We ran PBEsol on cubic Y3ScP4 (Pm-3m) and found that its volume is 21 Å³/atom.
We ran PBE+D4 on tetragonal AgBiOTe (P4/nmm) and found that its volume is 21 Å³/atom.
We ran PBEsol+D3 on hexagonal beryllium selenide (P63/mmc) and found that its volume is 14 Å³/atom.
When AlGa3O6 (R3) (-0.8% biaxial strain in the (10-10) plane) is calculated with PBEsol, the volume is 9 Å³/atom.
We ran PBE on tetragonal SrCaTiSnO6 (I-4) and found that its volume is 13 Å³/atom.
When orthorhombic Ta2W3MoN6 (Amm2) (+1.5% uniaxial strain along [010]) is calculated with PET-MAD-S 1.6 (machine-learned potential), the volume is 10 Å³/atom.
We ran PBEsol+D3(BJ) on tetragonal bismuth oxyselenide (I4/mmm) and found that its volume is 18 Å³/atom. As measured, Bi2O2Se (I4/mmm) has a volume of 18.49 Å³/atom (diffraction).
When tetragonal HfZr4O10 (I4/mmm) (-1.5% biaxial strain in the (001) plane) is calculated with PBEsol, the volume is 11 Å³/atom.
We ran r2SCAN on orthorhombic SiGe7 (Amm2) (-1% uniaxial strain along [010]) and found that its volume is 22 Å³/atom.
When Al2PAs (R3m) (-2.4% biaxial strain in the (0001) plane) is calculated with WC, the volume is 21 Å³/atom.
When orthorhombic TaWMo2Ge4Si4 (Imm2) (at 10 GPa) is calculated with MACE-MPA-0 (machine-learned potential), the volume is 14 Å³/atom.
When Nb2V3Mo3 (Pmm2) is calculated with PET-OMat-S (machine-learned potential), the volume is 16 Å³/atom.
We ran PBE on cubic La8Rh2Co3 (Pm-3m) and found that its volume is 27 Å³/atom.
When Mn3FeSi4 (R3) (+2% uniaxial strain along [0001]) is calculated with PBE, the volume is 11 Å³/atom.
We ran rev-vdW-DF2 on 1T-platinum disulfide (P-3m1) and found that its volume is 18 Å³/atom. Measurements on it find a volume of 18.26 Å³/atom (diffraction).
When monoclinic SiGe3 (Cm) is calculated with MACE-MPA-0 (machine-learned potential), the volume is 23 Å³/atom.
We ran revPBE+D3 on alpha-copper indium diselenide (-3% uniaxial strain along [001]) and found that its volume is 25 Å³/atom. Experiment gives unstrained CuInSe2 (I-42d) a volume of 24.30 Å³/atom (293 K, diffraction).
We ran CHGNet 0.3.0+D3(BJ) (machine-learned potential) on hexagonal AlB5N6 (P-6m2) (at 0.5 GPa) and found that its volume is 10 Å³/atom.
When orthorhombic Zr3NbTi4Si8 (Pmm2) (+0.8% biaxial strain in the (010) plane) is calculated with PET-MAD-S 1.6 (machine-learned potential), the volume is 16 Å³/atom.
We ran vdW-DF2 on tetragonal Sn2GeC (P-4m2) and found that its volume is 26 Å³/atom.
We ran PET-OMat-S (machine-learned potential) on MnAu2 (I4/mmm) (+0.8% biaxial strain in the (001) plane) and found that its volume is 17 Å³/atom.
We ran Stillinger-Weber (force field) on monoclinic CdHgZn3Te5 (Cm) (Cm order with 67% unlike pairs) and found that its volume is 30 Å³/atom.
When rhombohedral Co3NiSi8 (R-3m) is calculated with PBEsol, the volume is 13 Å³/atom.
We ran GFN1-xTB (tight binding) on ZrGeSi4N8 (Pm) (+3% uniaxial strain along [001]) and found that its volume is 12 Å³/atom.